First-principles data

PBEsol run on Rb4LiF5 in R-3m finished: formation energy = -2.6 eV/atom
r2SCAN+rVV10 run on ScBiO₃ in No. 9 (remark: doubtful) finished: hole mass (harmonic mean over directions) = 1.707 m_e
PBEsol run on TiReS₄, isolated sheet, biaxially strained in plane by +0.75% finished: work function = 5.8 eV
PBEsol run on ScBi₂FeO₆ in No. 146 finished: formation energy = -1.8 eV/atom
LDA run on Ag₃Cu₃Sn₂ in No. 25, biaxially strained by -1.5% in the (100) plane finished: longest distance from Cu to its first shell of neighbours = 2.968 Å, strain normal to the (100) plane = 1.764 %
PBE run on sulvanite-type Cu₃TaSe₄ in No. 215, -1% axial strain in the [111] direction (remark: doubtful) finished: mean transverse strain = 0.412 %
PET-OMAD-S (machine-learned potential) run on high tridymite (SiO₂), -3% biaxial (112̄0) strain at constant perpendicular cell length finished: energy relative to the unstrained cell = 33.33 meV/atom, mean in-plane stress, positive in tension = -10.96 GPa
PBE+U run on EuFeC₄ in No. 55 finished: volume = 11 Å³/atom
PET-OMat-S (machine-learned potential) run on L10 NiPd finished: volume = 13 Å³/atom
MACE-MPA-0 (machine-learned potential) run on ordered Ca₀.₅Sr₀.₅TiO₃ in No. 99, biaxially strained by +1.5% in the (001) plane finished: energy relative to the unstrained cell = 4.550 meV/atom, mean in-plane stress, positive in tension = 4.057 GPa
PET-OMat-S+D3(BJ) (machine-learned potential) run on Li₂NbBiO₆ in No. 148, biaxially strained by +2.4% in the (0001) plane finished: volume = 12 Å³/atom
PBEsol run on Li2IrReO6 in R3 finished: volume = 10 Å³/atom
PBE run on ZrSSe, isolated sheet finished: ionization potential = 5.9 eV
PBE run on ordered W₀.₇₅Mo₀.₂₅Se₂ in No. 25, biaxially strained by +3% in the (010) plane finished: calculated smallest direct gap = 1.145 eV
PBE run on VPtTe₄ in No. 10, under an applied pressure of 6 GPa finished: magnetic moment = 0.3 μB/atom
PET-OMat-S (machine-learned potential) run on Si₄CGe₃ in No. 38, +1.6% axial strain in the [010] direction finished: energy relative to the unstrained cell = 2.425 meV/atom, uniaxial stress, positive in tension = 2.497 GPa
PBEsol run on ordered Ta₀.₅Nb₀.₅Si in No. 166 finished: lattice constant a = 3.608 Å, lattice constant c = 17.65 Å, density = 8.262 g/cm³, mean distance to the nearest neighbour = 2.549 Å
vdW-DF-C09 run on GaAl₂F₉ in No. 123, -1.5% strain along [110], no Poisson relaxation finished: calculated smallest direct gap = 5.822 eV
GFN1-xTB (tight binding) run on NbWS3Se in P3m1, +2% uniaxial strain along [11-20] finished: volume = 17 Å³/atom
GW (G₀W₀@PBE) run on Sn₃S₅Se in No. 156, under an applied pressure of 1.5 GPa finished: calculated smallest direct gap = 1.850 eV
CHGNet 0.3.0+D3(BJ) (machine-learned potential) run on ordered In₀.₅Ga₀.₅P in No. 156, applied [112̄0]–[11̄00] shear of +1.5% (remark: without LO-TO splitting) finished: highest zone-center phonon = 307 cm-1 [experimental value: unstrained In0.5Ga0.5P (alloy, F-43m): highest zone-centre phonon 372 cm⁻¹ (infrared transmission)]
PBE run on TaMo₆ in No. 69, +3% axial strain in the [010] direction (remark: doubtful) finished: energy relative to the unstrained cell = 11.83 meV/atom
PBE run on Nb₂CSi in No. 166, under an applied pressure of 10 GPa finished: density of states within about 0.2 eV of the Fermi level = 0.655 states/eV per atom, mean Fermi velocity = 4.722 10⁵ m/s
PBEsol run on GeSSe in No. 156 finished: density of states within about 0.2 eV of the Fermi level = 0.196 states/eV per atom